Computed values

1. monoclinic N5Sc3Y2 (space group C2/m, monoclinic): PET-MAD-S 1.6 (machine-learned potential) bulk modulus B_0 163 GPa
2. cubic Mg4S3Te (space group Pm-3m, cubic): PET-OMAD-S (machine-learned potential) bulk modulus B_0 65 GPa
3. tetragonal AgBrCl5Cs2In (space group I4mm, tetragonal): PBEsol bulk modulus B_0 32 GPa
4. CdHgZnS3 (space group Imm2): Stillinger-Weber (force field) bulk modulus B_0 72 GPa
5. Y3Ag3Pb2Si (space group P-62m): PET-MAD-S 1.6 (machine-learned potential) bulk modulus B_0 77 GPa
6. hexagonal MoS4Zr (space group P-6m2, hexagonal): PBE+D3(BJ) bulk modulus B_0 52 GPa
7. Y2LuScO6 (space group R3): SevenNet-l3i5 (machine-learned potential) bulk modulus B_0 120 GPa
8. orthorhombic AlAsGaP (space group I212121, orthorhombic): PET-OMat-S (machine-learned potential) bulk modulus B_0 70 GPa
9. cubic MgO4Zn3 (space group Pm-3m, cubic): PET-OMat-S (machine-learned potential) bulk modulus B_0 157 GPa
10. orthorhombic AlAs2GaIn2P2 (space group Fmm2, orthorhombic): PET-OMAD-S+D3(BJ) (machine-learned potential) bulk modulus B_0 71 GPa
11. cubic CGe3Si4 (space group P-43m, cubic): GFN1-xTB (tight binding) bulk modulus B_0 100 GPa
12. hexagonal BiCu2Sn (space group P-6m2, hexagonal): PET-OMat-S (machine-learned potential) bulk modulus B_0 73 GPa
13. monoclinic Al2GaIn2N5 (space group Cm, monoclinic): PET-OMat-S+D3(BJ) (machine-learned potential) bulk modulus B_0 160 GPa
14. rock-salt ZnO (space group Fm-3m): PBE bulk modulus B_0 166 GPa [experiment: bulk modulus = 202.5 GPa (powder, 300 K, high-pressure X-ray diffraction)]
15. tetragonal In3P2Sb (space group I-4m2, tetragonal): PBE bulk modulus B_0 50 GPa
16. monoclinic Co3MgO4 (space group C2/m, monoclinic): rigid-ion Morse (force field) (remark: not the ground state) bulk modulus B_0 161 GPa
17. GaAl3SbAs3 (space group Pm): PBEsol bulk modulus B_0 66 GPa
18. orthorhombic CdMgO4Zn2 (space group Amm2, orthorhombic): PBEsol bulk modulus B_0 113 GPa
19. monoclinic AlAsGa2InP3 (space group Pm, monoclinic): PBEsol bulk modulus B_0 76 GPa
20. monoclinic Cl8HfZr (space group P2, monoclinic): PET-OMat-S+D3(BJ) (machine-learned potential) bulk modulus B_0 11 GPa
21. tiemannite (HgSe): Stillinger-Weber (force field) bulk modulus B_0 52 GPa [experiment: bulk modulus = 50 GPa (zincblende)]
22. Zn2HfO4 (space group Fd-3m): MACE-MPA-0 (machine-learned potential) bulk modulus B_0 141 GPa
23. monoclinic In4SSe3 (space group C2/m, monoclinic): MACE-MPA-0+D3(BJ) (machine-learned potential) bulk modulus B_0 31 GPa
24. tetragonal CoMnPrSi2 (space group I-4m2, tetragonal): PET-OMat-S (machine-learned potential) bulk modulus B_0 108 GPa